Simulation summary

PBEsol run on tetragonal Al2GaN2As (space group I-4m2) (remark: without LO-TO splitting) finished: highest zone-center phonon frequency = 589 cm⁻¹
PET-OMat-S (machine-learned potential) run on LaZn (space group Pm-3m) (remark: without LO-TO splitting) finished: highest zone-center phonon frequency = 113 cm⁻¹
PET-OMAD-S (machine-learned potential) run on OsO2 (space group P42/mnm), +2% biaxial strain in the (001) plane (remark: without LO-TO splitting) finished: highest zone-center phonon frequency = 661 cm⁻¹ [measured: unstrained OsO2 (P42/mnm): highest zone-centre phonon 726 cm⁻¹ (single crystal, polarized Raman)]
PBEsol run on RhCuAl4 (space group I422) (remark: without LO-TO splitting) finished: highest zone-center phonon frequency = 354 cm⁻¹
PBEsol run on trigonal InSc2N3 (space group P-3m1) (remark: without LO-TO splitting) finished: highest zone-center phonon frequency = 615 cm⁻¹
PBEsol run on hexagonal W2NbCN2 (space group P-6m2) (remark: without LO-TO splitting) finished: highest zone-center phonon frequency = 703 cm⁻¹
WC run on rock-salt scandium nitride (space group Fm-3m) (remark: without LO-TO splitting) finished: highest zone-center phonon frequency = 312 cm⁻¹ [measured: ScN (Fm-3m): highest zone-centre phonon 340.7 cm⁻¹ (film, spectroscopic ellipsometry)]
PBE run on tetragonal NbTaC2 (space group P-4m2) (remark: without LO-TO splitting) finished: highest zone-center phonon frequency = 703 cm⁻¹
PBEsol run on stishovite (SiO2) (space group P42/mnm), -2% uniaxial strain along [110] (remark: without LO-TO splitting) finished: highest zone-center phonon frequency = 953 cm⁻¹ [measured: unstrained SiO2 (rutile (stishovite), P42/mnm): highest zone-centre phonon 967 cm⁻¹ (Raman scattering)]
PET-OMAD-S (machine-learned potential) run on rock-salt scandium antimonide (remark: without LO-TO splitting) finished: highest zone-center phonon frequency = 214 cm⁻¹
PBEsol run on NbSb2 (space group C2/m) (remark: without LO-TO splitting) finished: highest zone-center phonon frequency = 253 cm⁻¹
PBEsol run on Ba2NCl (space group R-3m) (remark: without LO-TO splitting) finished: highest zone-center phonon frequency = 361 cm⁻¹
MACE-MPA-0 (machine-learned potential) run on hexagonal InTi2Ge (space group P6_3/mmc) (remark: without LO-TO splitting) finished: highest zone-center phonon frequency = 271 cm⁻¹
PBEsol run on alpha-germanium telluride, under 4.5 GPa pressure (remark: without LO-TO splitting) finished: highest zone-center phonon frequency = 98 cm⁻¹ [measured: GeTe (R3m) at ambient pressure: highest zone-centre phonon 123 cm⁻¹ (Raman)]
PBEsol run on beta-Sn (space group I41/amd) (remark: without LO-TO splitting) finished: highest zone-center phonon frequency = 132 cm⁻¹ [measured: highest zone-centre phonon 125.1 cm⁻¹ (beta-Sn, body-centred tetragonal, 300 K, Raman scattering)]
PBEsol run on LiH (space group Fm-3m) (remark: without LO-TO splitting) finished: highest zone-center phonon frequency = 629 cm⁻¹ [measured: highest zone-centre phonon 592 cm⁻¹ (zone-centre TO phonon)]